Simulation summary

formula & space group & case & theory & remark & result & experimental value \\
\hline
barium strontium gold oxide Ba$_2$SrAu$_3$O$_6$ & C2/m & - & r2SCAN & - & mean distance from Ba to its 6 nearest neighbours 2.669 Å; mean distance from Sr to its 6 nearest neighbours 2.518 Å & - \\
Ca2PdPtO6 & P312 & - & PBEsol & doubtful & hole mass (harmonic mean over directions) 2.705 m_e & - \\
zirconium copper sulfide Zr$_2$CuS$_4$ & I4$_1$/amd & Zn on the Cu site (ZnCu), 1/4 substitution & HSE06 & - & density of states within about 0.4 eV of the Fermi level 0.308 states/eV per atom & - \\
Hf3SnO8 & C2/m & neutral O vacancy (site 2 of 3), 36-atom cell & HSE06 & - & mean outward shift of the defect site's first shell of neighbours 0.025 Å; largest shift of a host atom 0.428 Å & - \\
CoNi2Sn4 & C2/m & (001) surface, 15.0 Å film & mBEEF & doubtful: it includes the strain energy of another functional's geometry & surface energy 0.87 J/m² & - \\
Ti4Pd4Zn & I4/mmm & neutral Pd vacancy, 27-atom cell & r2SCAN & - & mean outward shift of the defect site's first shell of neighbours -0.041 Å; largest shift of a host atom 0.325 Å & - \\
sodium chromium fluoride Na$_2$CrF$_4$ & P2$_1$/c & (010) face, 14.0 Å thin film & SCAN+rVV10 & - & net moment 0.57 μB per atom & - \\
Nb3Ru4Al & P4/mmm & (110) surface, 10.8 Å film & HISS & doubtful: it includes the strain energy of another functional's geometry & surface energy 2.48 J/m² & - \\
copper barium tin sulfide & P3$_1$21 & - & r2SCAN & - & computed widest gap near the Fermi level 0.759 eV; computed gap between filled and empty levels 0.759 eV & band gap = 1.96 eV (powder) \\
Pt-Au-Zn compound Pt$_2$AuZn$_3$ & P4/mmm & - & PBEsol & - & energy of formation -0.45 eV per atom & - \\
yttrium lutetium oxide YLuO$_3$ & R-3 & - & r2SCAN+SOC & - & computed smallest direct gap 4.641 eV & - \\
SbSeCl & P3m1 & isolated sheet, number of layers: 1 & HSE12 & doubtful & electron affinity 4.23 eV & - \\
IrRhZnSi & F-43m & (110) surface, 10.4 Å film & optB86b-vdW & - & density of states within about 0.2 eV of the Fermi level 0.387 states/eV per atom & - \\
barium vanadium oxide Ba$_2$V$_3$O$_9$ & P2$_1$ & P on the vanadium site (P$_{V}$) (site 1 of 3), 1/6 substitution & r2SCAN0 & - & computed gap between filled and empty levels 4.159 eV; net spin moment of the cell 2 μB; largest spin moment on one atom 0.823 μB & - \\
hafnium titanium chromium nitride Hf$_2$TiCrN$_4$ & I-4m2 & - & SevenNet-0 (machine-learned potential) & - & lowest optical phonon at the zone centre (negative if imaginary) 59.36 cm⁻¹ & - \\
LaBiO$_2$Te & I4mm & Pb on the Bi site (PbBi), 1/5 substitution & r2SCAN & doubtful: the moment doesn't fit the electron count, so bands are partly filled on this k-mesh & computed widest gap near the Fermi level 1.373 eV; computed gap between filled and empty levels 0.000 eV & - \\